Compound  Space group  Case  Method  Remark  Result  experiment
Zr4PdPt  P4/mmm  -  DFT-PBEsol  -  density of states within about 0.2 eV of the Fermi energy 0.582 states/eV per atom; Voigt–Reuss–Hill shear modulus 56.43 GPa; Young's modulus (Voigt–Reuss–Hill average) 149.6 GPa; C11 226.3 GPa; C12 108.0 GPa; C13 114.5 GPa  -
AuGaSe2  P42/m  -  DFT (r2SCAN)  -  m_e* 0.76 m_e  -
KNbSe3  R-3  -  DFT-PBEsol  without LO-TO splitting  highest Γ-point phonon frequency 267 1/cm  -
CaYC4  Cmmm  -  PET-MAD-S 1.6 (machine-learned potential)  -  atomic volume 14.8 Å³ per atom  -
HfZrCN  P4/mmm  -  DFT-PBEsol  -  θ_D from the mean sound velocity 627.1 K  -
ordered In0.6Ga0.2Al0.2As0.4Sb0.6  Cm  -  r2SCAN+rVV10  -  hole conductivity effective mass (directional harmonic mean) 0.072 m_e; mixing energy relative to Ga4AlAs2Sb3 and In4AlAs2Sb3 in the Cm structure 2.153 meV per atom  -
Cu3Au-type VIr3  -  -  HSE12  -  atomic volume 13.6 Å³ per atom  volume = 13.83 Å³/atom (diffraction)
Sc2AlN3  C2/m  +2.25% shear strain between [010] and [100]  PET-MAD-S 1.6 (machine-learned potential)  -  strain energy 2.380 meV per atom; shear stress 3.287 GPa  -
ordered PtCd0.5Zn0.5  Pmmm  on the lattice of Pt2AgZn  DFT (r2SCAN)  -  calculated E_gap 0.00 eV  -
RbTaSCl4  C2  -1% biaxial strain in the (010) plane  DFT-PBEsol  -  lowest optical phonon frequency at Γ (imaginary shown as negative) 34.36 1/cm; mean clamped-ion dielectric constant 3.797; n_avg (long-wavelength limit, mean over directions) 1.948  -
MnAu5  P-62m  -  PET-OMat-S (machine-learned potential)  -  Voigt–Reuss–Hill shear modulus 24.09 GPa; Young's modulus (Voigt–Reuss–Hill average) 67.94 GPa; C11 158.9 GPa; C12 116.2 GPa; C13 103.9 GPa; C33 171.8 GPa  -
GdSc4  I4/mmm  -  hybrid DFT (HSE06)  -  density of states within about 0.4 eV of the Fermi energy 0.930 states/eV per atom; spin polarization near E_F 9.73 %; maximum site-projected spin moment 7.524 μB  -